| Crystal | Symmetry | Case | Theory | Remark | Result | expt. |
|---|---|---|---|---|---|---|
| LaHoSiO4Te | Pbcm | - | HSE06 hybrid DFT | 4f levels left out | calculated energy gap 2.84 eV | - |
| Fe2AlB2 | P2/m | - | r2SCAN meta-GGA | - | maximum local moment m_max 1.59 Bohr magnetons; saturation magnetization 0.79 T; magnitude of the spin polarization at the Fermi level 81 %; E(lowest non-FM order) − E(FM) 16 meV per magnetic atom | Fe2AlB2 (orthorhombic Fe2AlB2 type, Cmmm): ordered moment 1 μB (powder, for Fe, magnetometry); FeAl0.5B (alloy, Cmmm): saturation moment per atom 0.476 μB (2 K, SQUID saturation magnetization) |
| VMnCo2 | Fm-3m | - | r2SCAN meta-GGA | - | total magnetic moment per atom 1.48 μ_B/atom | - |
| titanium oxynitrate | Fdd2 | - | r2SCAN+U+rVV10 | - | calculated direct band gap 3.20 eV | - |
| Sr3MgCdSb2Te2 | R3m | (0001) facet | r2SCAN+rVV10 | - | surface energy 0.61 J/m2 | - |
| Li7GaNb2O10 | P-1 | (1-13) facet | r2SCAN meta-GGA | - | surface energy 0.92 J/m2 | - |
| Ta2WS6 | P63/mcm | - | r2SCAN meta-GGA | - | shear modulus G 27 GPa; E 68 GPa | - |
| MgCu | P63/mmc | - | r2SCAN meta-GGA | - | bulk modulus B 80 GPa | - |
| Ca4Ag4BAs3S12 | R3 | P substituting for S (P_{S}) | r2SCAN, against HSE06's band edges | - | acceptor level position above E_v 1.63 eV; deepest defect level measured from the nearest band edge 1.63 eV; acceptor-related photoluminescence band maximum ħω_max 1.30 eV; classical capture barrier 0.88 eV | - |
| LiWAsO6 | P42nm | - | r2SCAN meta-GGA | - | formation energy -1.91 eV atom⁻¹ | - |
| Mn15Si17O48 | P1 | - | r2SCAN+U | - | bulk modulus B 90 GPa | - |
| calcium ferrite-type magnesium aluminium oxide | - | - | HSE06 hybrid DFT | - | calculated energy gap 7.24 eV | - |
| Be2InSi2N5 | C2 | - | r2SCAN meta-GGA | - | bulk modulus B 207 GPa | - |
| Cs9AsTe3 | P2/m | - | r2SCAN+rVV10 | - | shear modulus G 5 GPa; E 12 GPa | - |
| Zn2Al | P4/nmm | (103) facet, slab: large | the study of adsorption in BEEF-vdW (on RPBE's structures) | - | σ_BEEF-vdW(ΔE_ads(Cl)) 0.29 eV; BEEF-vdW ensemble standard deviation of the OH adsorption energy 0.33 eV; standard deviation of E_ads(Cl) − E_ads(OH) over the BEEF-vdW ensemble 0.17 eV | - |
| LiInI2 | I-42d | - | HSE06+D3 | - | calculated energy gap 2.90 eV | - |
| LaOs2B2 | Fddd | - | r2SCAN+rVV10 | - | density 11.77 g cm⁻³; decomposition energy ΔE_d (compound minus competing phases) -62 meV/atom; cohesive energy 7.30 eV atom⁻¹; DOS at the Fermi level 0.31 per eV per atom | - |
| La2WO6 | P-62c | - | r2SCAN+U | - | average surface energy γ_avg of the Wulff particle 0.81 J/m2; flatness of the Wulff polyhedron 1.05; elongation of the Wulff shape 1; particle sphericity from the Wulff construction 0.91; energy of formation of a 5 nm nanocrystal -3.164 eV atom⁻¹ | - |
| NaAlGe2P4 | I-4 | - | r2SCAN meta-GGA | - | V/N 21.8 Å³ per atom | - |
| CsCo2Al9 | P6/mmm | - | r2SCAN meta-GGA | - | formation energy -0.25 eV atom⁻¹ | - |
| NaGdGe38Se32S8 | P1 | - | r2SCAN meta-GGA | - | density 4.78 g cm⁻³; decomposition energy ΔE_d (compound minus competing phases) 87 meV/atom; cohesive energy 3.47 eV atom⁻¹ | - |
| CsZr2N3 | P-3m1 | - | r2SCAN meta-GGA | - | density 6.32 g cm⁻³; decomposition energy ΔE_d (compound minus competing phases) -3 meV/atom; cohesive energy 5.83 eV atom⁻¹ | - |
| Ag7Mo4O16 | R-3m | - | r2SCAN meta-GGA | the magnetic order is undecided | maximum local moment m_max 0.09 Bohr magnetons; saturation magnetization 0.03 T; magnitude of the spin polarization at the Fermi level 67 %; E(lowest non-FM order) − E(FM) 1 meV per magnetic atom | - |
| Pd2O3 | Cmmm | - | r2SCAN meta-GGA | the magnetic order is undecided | total magnetic moment per atom 0.03 μ_B/atom | - |
| KBaCu3O6 | Cmcm | - | r2SCAN+U | - | shear modulus G 22 GPa; E 59 GPa | - |
| Zn2AsBr | I-42d | (101) facet | r2SCAN+rVV10 | - | surface energy 0.43 J/m2 | - |
| Li17MnTiTa17O36 | Cm | - | HSE06 hybrid DFT | - | calculated energy gap 0.52 eV | - |
| ramsdellite-type titanium(IV) oxide | - | (001) facet | the study of adsorption in HSE06+D4 (starting from r2SCAN's structures) | - | energy of adsorption of OH from the D4-corrected HSE06 hybrid functional 2.09 eV | - |
| ilmenite-type zinc metatitanate | R-3 | - | r2SCANh | - | total magnetic moment per atom 0.00 μ_B/atom | - |
| Ca2MgMoO6 | P21/c | - | r2SCAN meta-GGA | - | shear modulus G 86 GPa; E 215 GPa | - |
| HgRh2S4 | Fd-3m | - | r2SCAN meta-GGA | - | total magnetic moment per atom 0.00 μ_B/atom | - |
| KY2AuO5 | P4/mbm | - | r2SCAN meta-GGA | - | formation energy -2.50 eV atom⁻¹ | - |